Calculated properties

Formula & Space group & System & observed & Method & Remark & Result \\
\hline
MgCdZnS3 & P3m1 & Se substituting for S (next to 3 Cd and 3 Zn), 1 in 12 & - & DFT-HSE06 & - & calculated widest gap near the Fermi level 1.644 eV; calculated gap between filled and empty levels 1.644 eV \\
BiTaO4 & I4_1/amd, #141 & (110) face, 7.9 Å thin film & - & DFT-PBE & - & electron affinity 4.25 eV \\
ZrTiCu2 & P4/mmm, #123 & - & - & MACE-MPA-0 (machine-learned potential) & - & volume 16.1 Å³ per atom \\
Al2O3 & R3m, #160 & (11-20) face, 9.1 Å thin film & Al2O3 (phase not stated): electron affinity = 1.92 eV & HSE06@PBE & - & electron affinity 2.94 eV \\
CoPtNi2Si4 & P2_1/m, #11 & (001) face, 7.7 Å thin film & - & r²SCAN+rVV10 & - & density of states within about 0.2 eV of the Fermi level 0.426 states/eV per atom \\
Ca2CuO2Cl2 & I4/mmm, #139 & - & volume = 15.99 Å³/atom (diffraction) & MACE-MPA-0 (machine-learned potential) & - & volume 16.9 Å³ per atom \\
CuBiSCl2 & Cmcm, #63 & (100) face, 8.0 Å thin film & - & DFT-PBE & - & mean distance to the nearest neighbour 2.504 Å; distance between the film's outermost nuclei 6.765 Å; shortest distance between two atoms 2.247 Å \\
hexagonal-diamond Ge & - & neutral single vacancy (VGe), 48-atom cell, chemical potentials of the pure elements & Ge (diamond cubic, Fd-3m): vacancy formation energy = 2 eV (approximate, charged vacancies, quenching) & DFT (LDA) & doubtful: it includes the strain energy of another functional's geometry & formation energy 2.83 eV \\